{"compound": "AlNiPtTi", "space_group": "#216", "method": "SCAN", "mean atomic volume [Å³/atom]": 13.6}
{"compound": "ordered Hg0.75Zn0.25Se0.5Te0.5", "space_group": "#160", "method": "DFT-HSE06", "mean atomic volume [Å³/atom]": 30.8}
{"compound": "LuAsO4", "space_group": "I41/amd", "system": "at 6 GPa", "method": "r2SCAN+SOC", "mean atomic volume [Å³/atom]": 12.1, "lab value": "LuAsO4 (I41/amd) at ambient pressure: volume = 12.53 Å³/atom (diffraction)"}
{"compound": "barium zinc oxide", "space_group": "#63", "method": "DFT-r2SCAN", "mean atomic volume [Å³/atom]": 15.5, "lab value": "BaZnO2 (P3121): volume = 17.00 Å³/atom (diffraction)"}
{"compound": "V2Ta2CN3", "space_group": "#25", "method": "DFT-PBEsol", "mean atomic volume [Å³/atom]": 9.7}
{"compound": "Ti3NbV2Bi2", "space_group": "I4mm", "method": "DFT-PBEsol", "mean atomic volume [Å³/atom]": 17.5}
{"compound": "SrCaPt2Ga2", "space_group": "P-3m1", "method": "DFT-PBEsol", "mean atomic volume [Å³/atom]": 21.7}
{"compound": "In2TeMoO8", "space_group": "#65", "method": "HISS", "mean atomic volume [Å³/atom]": 11.8}
{"compound": "MoSi2-type AlAu2", "method": "DFT (LDA)", "mean atomic volume [Å³/atom]": 15.9}
{"compound": "Rh2Re", "space_group": "#63", "method": "optB88-vdW", "mean atomic volume [Å³/atom]": 14.2}
{"compound": "GeSi10C", "space_group": "#156", "system": "under biaxial strain of +0.75% in the (11-20) plane", "method": "MACE-MPA-0 (machine-learned potential)", "mean atomic volume [Å³/atom]": 19.3}
{"compound": "ordered Mg0.5Cd0.25Zn0.25Te0.5Se0.5", "space_group": "#25", "method": "PET-MAD-S 1.6 (machine-learned potential)", "mean atomic volume [Å³/atom]": 29.2}